Computed values

| Formula | Symmetry | Case | measured | Functional | Remark | Result |
|---|---|---|---|---|---|---|
| HfSrH<sub>6</sub> | R-3m, #166 | - | - | PET-OMat-S (machine-learned potential) | without LO-TO splitting | ω<sub>max</sub>(Γ) 1415 cm^-1 |
| strontium titanium trioxide | Imma, #74 | -0.8% equibiaxial strain in (001) | unstrained SrTiO3 (perovskite, cubic, Pm-3m): density = 5.116 g/cm³ (298 K, X-ray) | DFT-PBE | - | a-axis length 5.525 Å; length of lattice vector b 7.806 Å; unit cell dimension c 5.608 Å; mass per unit volume 5.039 g/cm3; mean NN distance 2.097 Å; smallest first-neighbour distance of titanium 1.960 Å |
| 2H-molybdenum(IV) telluride | P6<sub>3</sub>/mmc, #194 | - | - | r²SCAN+rVV10 | - | hole effective mass (harmonic mean over directions) 1.348 m₀ |
| NbVC<sub>2</sub> | P-6m2, #187 | 5 GPa | - | DFT (LDA) | doubtful | average volume per atom 9.9 Å3/atom |
| VGaCSi | P3m1, #156 | - | - | vdW-DF-cx | - | net magnetic moment μ 0.11 μ_B/atom |
| WS2 | P63/mmc | +4.5% biaxial strain in the (0001) plane, other dimensions held | unstrained WS2 (P63/mmc): highest zone-centre phonon = 438.3 cm⁻¹ (powder, 300 K, infrared reflectance) | PBE+D3(BJ) | without LO-TO splitting | ω<sub>max</sub>(Γ) 413 cm^-1 |
| lead monoselenide | - | free-standing 2D crystal | - | DFT-r2SCAN | doubtful | electron affinity 4.35 eV |
| PbGe<sub>15</sub> | P3m1, #156 | - | - | PET-OMat-S (machine-learned potential) | - | elastic constant C<sub>44</sub> 29.80 GPa; Poisson's ratio (Hill) 0.225; speed of sound (longitudinal, polycrystalline) 4.216 km/s; transverse acoustic velocity v<sub>T</sub> in polycrystalline form 2.512 km/s; Debye temperature (elastic) 282.8 K |
| Ni<sub>6</sub>ScO<sub>8</sub> | P-1, #2 | - | - | PBE+U | - | net magnetic moment μ 0.47 μ_B/atom |
| GaScO<sub>3</sub> | R-3, #148 | - | - | DFT (LDA) | - | hole effective mass (harmonic mean over directions) 1.542 m₀ |
| TaNb2C3 | P-6m2 | -1.2% biaxial strain in the (0001) plane | - | DFT-PBEsol | - | a-axis length 3.641 Å; unit cell dimension c 13.22 Å; mass per unit volume 8.812 g/cm3; mean NN distance 2.102 Å; smallest first-neighbour distance of niobium 2.102 Å; longest center-to-vertex distance in the Nb coordination polyhedron 2.212 Å |
| CoW<sub>2</sub>B<sub>2</sub> | Immm, #71 | uniaxial strain ∥ [100]: +0.5% | CoW2B2 (Immm): a = 3.177, b = 4.564, c = 7.075 Å (diffraction, on the paper's own axes) | DFT-PBEsol | - | a-axis length 3.180 Å; length of lattice vector b 4.522 Å; unit cell dimension c 7.038 Å; mass per unit volume 14.71 g/cm3; mean NN distance 2.096 Å; smallest first-neighbour distance of boron 1.878 Å |
| BST 50/50 | Fm-3m, #225 | - | - | DFT-PBE | - | a-axis length 7.979 Å; mass per unit volume 5.449 g/cm3; mean NN distance 2.160 Å; smallest first-neighbour distance of oxygen 1.995 Å; longest center-to-vertex distance in the O coordination polyhedron 1.995 Å |
| PdFe<sub>6</sub>Mn | P4/mmm, #123 | - | - | MACE-MPA-0 (machine-learned potential) | - | modulus of rigidity (Hill average) 65.79 GPa; polycrystalline Young's modulus (Hill) 172.6 GPa; elastic constant C<sub>11</sub> 268.3 GPa; elastic constant C<sub>12</sub> 54.50 GPa; elastic constant C<sub>13</sub> 136.4 GPa; elastic constant C<sub>33</sub> 184.9 GPa |
| GeFe2O4 | Fd-3m | -0.8% uniaxial strain along [111] | unstrained GeFe2O4 (Fd-3m): volume = 10.63 Å³/atom (diffraction) | DFT-PBE | - | average volume per atom 10.8 Å3/atom |
| SnZrPb<sub>2</sub>O<sub>6</sub> | P4mm, #99 | uniaxial strain ∥ [001]: -3.6% | - | GLLB-SC | - | hole effective mass (harmonic mean over directions) 0.741 m₀ |